| Crystal | Space group | Case | Theory | Remark | Result | experimental value |
|---|---|---|---|---|---|---|
| ZrPtNi2Si4 | Pm, no. 6 | - | DFT (r2SCAN) | - | lattice constant a 5.100 Å; lattice constant b 3.524 Å; lattice constant c 6.683 Å; density 7.361 g/cm³; mean distance to the nearest neighbour 2.363 Å; β of the conventional cell 104.3 ° | - |
| PdNi3 | Cmmm, no. 65 | - | DFT (r2SCAN) | - | magnetic moment 0.64 μB per atom | Ni0.75Pd0.25 (alloy, Fm-3m): saturation moment per atom = 0.59 μB |
| cubic TiH2 | - | - | DFT (PBE) | doubtful: the cell is unstable against strain in DFT | elastic constant C11 119.9 GPa; elastic constant C12 151.2 GPa; elastic constant C44 -15.77 GPa | - |
| ScAsSe2Te | - | nanosheet, cell parameters taken from ScSbSe2Te | revPBE | doubtful | electron affinity 4.59 eV | - |
| NbW3 | Pm-3m, no. 221 | cell parameters taken from NbZn3 | DFT (PBEsol) | - | mean distance to the nearest neighbour 2.742 Å; mean distance from the W site to its 12 nearest neighbours 2.742 Å | - |
| AgIn | Imma, no. 74 | - | DFT (PBEsol) | - | volume 20.3 Å³ per atom | - |
| ZrTiN2 | P-6m2 | - | DFT (PBEsol) | - | density of states within about 0.2 eV of the Fermi level 0.272 states/eV per atom; mean Fermi velocity 4.276 10⁵ m/s; Drude plasma energy (mean over directions) 4.449 eV; Drude plasma energy (in the basal plane) 3.480 eV; Drude plasma energy (along c) 5.929 eV; resistivity times mean free path, ρλ (mean over directions) 14.15 10⁻¹⁶ Ω m² | - |
| NbWO4 | Pmn21, no. 31 | - | DFT (PBEsol) | - | volume 11.3 Å³ per atom | - |
| Ga6PAs5 | P3m1, no. 156 | +2.4% (10-10) biaxial strain, out-of-plane dimension fixed | GFN1-xTB (tight binding) | - | energy relative to the unstrained cell 11.33 meV/atom; mean in-plane stress, positive in tension 3.009 GPa | - |
| LiMgAuSn | F-43m, no. 216 | - | DFT (r2SCAN) | - | lowest optical phonon at the zone centre (negative if imaginary) 102.3 cm⁻¹ | - |
| VWO5 | I4mm, no. 107 | - | DFT (LDA) | - | formation energy -2.40 eV per atom | - |
| ordered InP0.625As0.375 | Pm, no. 6 | [100] axis strained uniaxially by +1.6% | DFT (PBE) | - | calculated band gap 0.00 eV | - |
| NbSeSI2 | - | sheet | DFT (PBEsol) | - | electron affinity 3.83 eV | - |
| Na3SbS3 | R3c, no. 161 | under an applied pressure of 6 GPa | HSE06@PBE | doubtful: the step to a band edge, which was taken from another method's bands, may not hold here | calculated smallest direct gap 3.314 eV | - |
| MgZn2O3 | Cmc21, no. 36 | -3% equibiaxial strain in (001) | PBE+D3(BJ) | doubtful | hole mass (harmonic mean over directions) 0.780 m_e | - |
| Sr2RuSnO6 | P4/mmm, no. 123 | - | AM05 | - | density of states within about 0.2 eV of the Fermi level 0.395 states/eV per atom | - |